Simulation summary

| crystal | symmetry | case | theory | remark | result | expt. |
|---|---|---|---|---|---|---|
| Sc$_{2}$In$_{3}$Al$_{3}$N$_{8}$ | Cmm2, No. 35 | [100]–[001] shear strain: +0.75% | PBE | - | strain energy 0.200 meV atom⁻¹; tangential stress 0.634 GPa | - |
| Hf$_{2}$ZrTiO$_{8}$ | I$\bar{4}$2m, No. 121 | +3% (001) biaxial strain | PBE | - | strain energy 29.07 meV atom⁻¹; average in-plane stress (tensile positive) 13.65 GPa | - |
| Sr$_{3}$Ru$_{2}$SnO$_{9}$ | Cmmm, No. 65 | under biaxial strain of +1.5% in the (001) plane, other dimensions fixed | PBE | doubtful | strain energy 6.506 meV atom⁻¹ | - |
| GeSc$_{4}$Te$_{7}$ | P$\bar{3}$m1, No. 164 | +0.8% (0001) biaxial strain | LAK | - | direction-averaged hole mass m$_{h}$ (harmonic mean) 0.460 m0 | - |
| CsKBr2 | P-3m1 | +1.5% biaxial strain in the (0001) plane, other dimensions held | GW (G0W0@PBE) | - | calculated bandgap 6.63 eV | - |
| SnC (tin carbide) | F$\bar{4}$3m, No. 216 | using the TiC cell parameters | PET-OMat-S (machine-learned potential) | - | bulk modulus B$_{0}$ 296 GPa | - |
| tetragonal Tl₂CsScF₆ | I4/m, #87 | - | LDA | doubtful: it includes the strain energy of another functional's geometry | ΔH$_{f}$ -2.94 eV/atom | - |
| 2H-elemental silver | - | -0.75% (0001) biaxial strain | PET-OMat-S (machine-learned potential) | - | atomic volume 17.7 Å³/atom | unstrained Ag (P63/mmc): volume 17.81 Å³/atom (diffraction) |